Simulation summary

formula & space group & system & observed & method & remark & result \\
\hline
hexagonal La2O3 & P-3m1 & -3% biaxial strain in the (0001) plane, other dimensions held & - & PBE+D3(BJ) & - & electron effective mass 1.29 m_e \\
SrPd2As2 & I4/mmm & - & - & DFT-PBEsol & - & density of states within about 0.2 eV of the Fermi level 0.383 states/eV per atom \\
Sn$_{2}$Si$_{3}$Ge$_{5}$ & R3m & -4.5% strain along the [1-100] axis, no transverse cell relaxation & - & DFT-PBE & - & mean distance to the nearest neighbour 2.448 Å; shortest distance from Ge to its first shell of neighbours 2.419 Å; longest distance from Ge to its first shell of neighbours 2.574 Å \\
Li$_{2}$Pt$_{7}$Pd$_{7}$ & C2 & - & - & PET-OMat-S (machine-learned potential) & - & bulk modulus 172 GPa \\
ScAlO3 & R3c & - & ScAlO3 (Pnma): volume = 9.30 Å³/atom (283 K, diffraction) & r²SCAN+D3(BJ)-ATM & - & volume 9.7 Å³/atom \\
In$_{3}$Al$_{3}$P$_{4}$As$_{2}$ & Cm & - & - & PET-OMat-S+D3(BJ) (machine-learned potential) & - & shear modulus (Hill average) 35.28 GPa; Young's modulus (Hill average) 90.81 GPa; Poisson's ratio (Hill average) 0.287; Vickers hardness (empirical estimate) 5.327 GPa; longitudinal speed of sound in a polycrystal 5.366 km/s; transverse speed of sound in a polycrystal 2.933 km/s \\
Mg$_{6}$GaSn & P4/mmm & - & - & DFT (LDA) & - & calculated band gap 0.00 eV \\
Fe$_{3}$Co$_{2}$O$_{5}$ & R-3m & -1.5% strain along the [0001] axis, no transverse cell relaxation & - & DFT-PBEsol & doubtful & density of states within about 0.2 eV of the Fermi level 0.842 states/eV per atom; spin polarisation near the Fermi level -78.53 % \\